rev-vdW-DF2 gives W3S2Se4 in P3m1 a mean electron mass of 0.43 m_e.

WC predicts that MoIrRh₃Ni₃ in P4̄m2 has a density of states within about 0.2 eV of the Fermi level of 1.606 states/eV per atom.

PBEsol+DMFT predicts that Y₃Rh₂LiIn₃ in P6̄2m has a calculated band gap of 0.00 eV.

WC predicts that Na₂SrSe₂ in P3̄m1 has a mean electron mass of 0.21 m_e.

r²SCAN+D3(BJ) predicts that C22H10Cl4N2 in P-1 (at 3 GPa) (remark: doubtful) has a hole mass (harmonic mean over directions) of 1.506 m_e.

DFT (r2SCAN) predicts that Mg2SbAs3 in Cmc21 has a volume of 27.6 Å³/atom.

DFT (r2SCAN) gives TaNbC₂ in P6̄m2 (under 20 GPa pressure) a change in volume of -5.420 %.

DFT (PBEsol) predicts that MnGe₄S₅ in I4 (constrained to the MnGe₄Se₅ lattice) has a mean electron mass of 0.51 m_e.

rigid-ion Morse (force field) gives Sr2ZnO3 in P-3m1 (remark: without LO-TO splitting) a top optical phonon of 556 cm-1.

MACE-MPA-0 (machine-learned potential) gives Hf₂NbGeO₈ in Cmmm a volume of 12.0 Å³/atom.

HSE06+D3 gives BI₃ in P6₃/m (under 2 GPa pressure) a volume of 33.9 Å³/atom. Experimentally, BI3 (P63/m) at ambient pressure has a volume of 38.48 Å³/atom (diffraction).

DFT (PBEsol) predicts that RbCrSe2O8 in P-3 (on the lattice of RbCrS2O8) (remark: doubtful) has a mean electron mass of 3.07 m_e.

rSCAN gives Co₃Ni in P6̄m2 (biaxially strained by +0.5% in the (0001) plane) a density of states within about 0.2 eV of the Fermi level of 0.770 states/eV per atom, a mean Fermi velocity of 3.680 10⁵ m/s, a spin polarisation near the Fermi level of -67.07 %, a largest spin moment on one atom of 1.812 μB, an energy relative to the unstrained cell of 0.813 meV/atom and a mean in-plane stress, positive in tension of 2.353 GPa.

hybrid DFT (HSE06) gives Na3MnO4 in I-42m a volume of 13.8 Å³/atom.

r²SCAN+D3(BJ) gives VReSe₃Te in Pm a mean distance from the Re site to its 6 nearest neighbours of 2.591 Å.

optB88-vdW gives TaRu₂Co in Pmm2 a density of states within about 0.2 eV of the Fermi level of 1.113 states/eV per atom.